PBEsol predicts that Mg4GeSiO8 in F-43m, #216 (remark: without LO-TO splitting) has a highest optical phonon frequency at Γ of 780 1/cm.

PET-MAD-S 1.6 (machine-learned potential) predicts that CuO in Fm-3m (at 8 GPa) (remark: without LO-TO splitting) has a highest optical phonon frequency at Γ of 409 1/cm. As measured, CuO (monoclinic tenorite, C2/c) at ambient pressure has a highest zone-centre phonon of 633.5 cm⁻¹ (powder, in situ Raman).

LDA predicts that FeSi-type RuSi in P213 (remark: without LO-TO splitting) has a highest optical phonon frequency at Γ of 451 1/cm.

PET-OMat-S (machine-learned potential) gives ordered Rb3P0.5As0.5 in P-6m2, #187 (remark: without LO-TO splitting) a highest optical phonon frequency at Γ of 129 1/cm.